{"formula": "LuCo₂", "sg": "#194", "xc": "DFT-r2SCAN", "volume [Å³ per atom]": 14.8, "experiment": "LuCo2 (Fd-3m): volume = 15.06 Å³/atom (diffraction)"}
{"formula": "C₂O₂N₂S₂", "sg": "#15", "xc": "r2SCAN+D4", "volume [Å³ per atom]": 13.7}
{"formula": "GdPtAs", "sg": "#187", "xc": "DFT-r2SCAN", "volume [Å³ per atom]": 20.7}
{"formula": "TiBe", "sg": "Cmcm", "xc": "DFT-r2SCAN", "volume [Å³ per atom]": 13.0}
{"formula": "Sn", "sg": "Cmmm", "xc": "DFT-r2SCAN", "volume [Å³ per atom]": 36.3, "experiment": "Sn (I41/amd): volume = 27.05 Å³/atom (diffraction)"}
{"formula": "CoNbCl₆", "sg": "#5", "xc": "r2SCAN+U", "volume [Å³ per atom]": 25.6}
{"formula": "LuPdTl", "sg": "#189", "xc": "DFT-r2SCAN", "volume [Å³ per atom]": 21.1}
{"formula": "normal spinel Mg₂SnO₄", "xc": "DFT-r2SCAN", "volume [Å³ per atom]": 11.2}
{"formula": "KAuF₄", "sg": "#9", "xc": "DFT-r2SCAN", "volume [Å³ per atom]": 20.6, "experiment": "KAuF4 (I4/mcm): volume = 17.01 Å³/atom (diffraction)"}
{"formula": "CuIrS₃", "sg": "#36", "xc": "DFT-r2SCAN", "volume [Å³ per atom]": 16.1}
{"formula": "Ba₂CdS₃", "sg": "#62", "xc": "DFT-r2SCAN", "volume [Å³ per atom]": 28.4, "experiment": "volume = 27.77 Å³/atom (diffraction)"}
{"formula": "CsScSnSe₃", "sg": "#63", "xc": "DFT-r2SCAN", "volume [Å³ per atom]": 34.9}
{"formula": "Mn₂TlAsTe", "sg": "#107", "xc": "DFT-HSE06", "volume [Å³ per atom]": 27.6}
{"formula": "LaSi₂", "sg": "#191", "xc": "DFT-r2SCAN", "volume [Å³ per atom]": 21.7}
{"formula": "CoOs₄Ir₄", "sg": "#139", "xc": "DFT-PBE", "volume [Å³ per atom]": 14.0}
{"formula": "UAs₂", "sg": "#129", "xc": "DFT-r2SCAN", "volume [Å³ per atom]": 22.0, "experiment": "volume = 21.15 Å³/atom (diffraction)"}
{"formula": "MnFeCoGe₂", "sg": "#51", "xc": "DFT-r2SCAN", "volume [Å³ per atom]": 13.9}
{"formula": "RhZn₂", "sg": "#70", "xc": "DFT-r2SCAN", "volume [Å³ per atom]": 13.6}
{"formula": "LuNiGe₂", "sg": "#63", "xc": "DFT-r2SCAN", "volume [Å³ per atom]": 16.9, "experiment": "LuNiGe2 (Immm): volume = 16.95 Å³/atom (293 K, diffraction)"}
{"formula": "Mg₂SnSiP₄", "sg": "#6", "xc": "r2SCANh", "volume [Å³ per atom]": 22.8}
{"formula": "MnFe₂O₆", "sg": "#149", "xc": "r2SCAN+U", "volume [Å³ per atom]": 9.5}
{"formula": "B₄P₂O₁₁", "sg": "#8", "xc": "DFT-r2SCAN", "volume [Å³ per atom]": 15.0}
{"formula": "ScPtIn", "sg": "P-62m", "case": "no spin", "xc": "DFT-r2SCAN", "volume [Å³ per atom]": 19.4}
{"formula": "wurtsalt ZnZrN₂", "xc": "DFT-r2SCAN", "volume [Å³ per atom]": 12.3}